We ran r²SCAN on monoclinic InSbF6 (space group C2/m) (remark: doubtful) and found that its effective mass of electrons is 0.59 mₑ.
When hexagonal Mg3La3Pt2Pd (space group P-62m) (-0.5% biaxial strain in the (0001) plane) is calculated with r²SCAN, the density of states within about 0.2 eV of the Fermi energy is 0.721 states/eV per atom, the energy relative to the unstrained structure is 0.254 meV atom⁻¹ and the average in-plane stress (tensile positive) is -0.386 GPa.
We ran MS1 on orthorhombic Ce4Pt3AuIn2 (space group Amm2) and found that its density of states within about 0.2 eV of the Fermi energy is 1.474 states/eV per atom.
We ran PBEsol+SOC on tetragonal Co2Ag3Al3 (space group P4/mmm) (at 7.5 GPa) and found that its density of states within about 0.2 eV of the Fermi energy is 0.461 states/eV per atom, its largest local magnetic moment (spin contribution) is 0.426 Bohr magnetons and its largest magnitude of the atomic orbital moment μ_L is 0.021 Bohr magnetons.
When monoclinic lead tellurite (space group P21/c) is calculated with MS2, the directional harmonic mean hole mass ⟨1/m_h*⟩⁻¹ is 1.409 mₑ.
We ran PBEsol on cubic Pt7Ni (space group Fm-3m) (spins ferromagnetic) and found that its density of states within about 0.4 eV of the Fermi energy is 1.450 states/eV per atom, its DOS spin polarization near E_F is -21.58 % and its largest local magnetic moment (spin contribution) is 0.904 Bohr magnetons.
When tetragonal Sc2TaMn3 (space group P4/mmm) is calculated with r²SCAN (remark: doubtful), the largest local magnetic moment (spin contribution) is 2.794 Bohr magnetons.
We ran PBEsol on monoclinic Cd2HgZnS4 (space group Pm) (-1.5% biaxial strain in the (001) plane) and found that its V/N is 23 A^3/atom.
We ran r2SCAN+D3(BJ)-ATM on monoclinic Cu3Al2InSe6 (space group C2) and found that its ΔE_f is -0.6 eV atom⁻¹.
When orthorhombic BaFePdP2 (space group F222) is calculated with r²SCAN, the calculated band gap is 0.0 eV.
We ran vdW-DF3-opt1 on trigonal Ge6SSe3Te2 (space group P3m1) (+3% biaxial strain in the (0001) plane) and found that its calculated E_g^dir is 0.608 eV.
When monoclinic Cu4Sb4Se3STe4 (space group Pm) is calculated with r2SCANh, the calculated band gap is 1.0 eV.
When LaAgF4 (space group P4/mmm) is calculated with TASK (remark: doubtful), the directional harmonic mean hole mass ⟨1/m_h*⟩⁻¹ is 8.363 mₑ.
Experimentally, InP (P63mc) has a band gap of 1.42 eV (nanostructure, 300 K, photoluminescence). We ran RS-DDH on wurtzite indium phosphide (+0.75% shear strain between [0001] and [1-100]) and found that its calculated band gap is 1.2 eV.
We ran PBEsol on monoclinic V2InO6 (space group C2/m) (+0.75% biaxial strain in the (001) plane) and found that its V/N is 11 A^3/atom.
We ran HSE06 on monoclinic dibarium trisilicate (space group C2/m) and found that its calculated E_g^dir is 5.223 eV.
When As4GeS8 (space group F-43m) is calculated with vdW-DF3-opt2, the directional harmonic mean hole mass ⟨1/m_h*⟩⁻¹ is 0.651 mₑ, the shear modulus (VRH average) is 9.11 GPa, the Young's modulus E in the Hill approximation is 25.57 GPa, the C11 is 52.58 GPa and the C12 is 39.66 GPa.
We ran rev-vdW-DF2 on monoclinic sulfur trioxide (space group P21/c) (+1% biaxial strain in the (001) plane) and found that its median energy of optical excitations is 10.10 eV, its energy relative to the unstrained structure is 0.044 meV atom⁻¹ and its average in-plane stress (tensile positive) is 0.464 GPa.
When hexagonal HfRhGa (space group P-62m) is calculated with OFR2, the ΔE_f is -0.8 eV atom⁻¹.
We ran PET-OMat-S (machine-learned potential) on tetragonal MnFeCo3Ni3 (space group P4mm) and found that its B_0 is 150 GPa.
We ran TM on tetragonal CoAg6Al (space group P4/mmm) (+2.25% biaxial strain in the (001) plane, other dimensions held) and found that its total magnetic moment per atom is 0.0 μB per atom.
When monoclinic W3Mo2Ru3 (space group Pm) (at 5 GPa) is calculated with r²SCAN, the calculated band gap is 0.0 eV.
We ran r2SCAN+D3(BJ) on monoclinic InNbS3 (space group P21/m) (-1% biaxial strain in the (100) plane) and found that its cell length a is 7.728 Å, its b is 3.319 Å, its c is 8.021 Å, its theoretical density is 5.234 g/cc, its average nearest-neighbor distance is 2.610 Å and its distance from niobium to the closest atom in its first coordination shell is 2.524 Å.
When rhombohedral Hf2InN (space group R-3m) (+1% uniaxial strain along [11-20]) is calculated with PET-OMat-S (machine-learned potential), the energy relative to the unstrained structure is 0.903 meV atom⁻¹ and the uniaxial tensile stress (negative in compression) is 1.732 GPa.